First-principles data

## BaAl2O4 in No. 62
DFT (r2SCAN) results
volume: 11.8 A^3/atom
lab value: BaAl2O4 (P6322): volume = 14.82 Å³/atom (diffraction)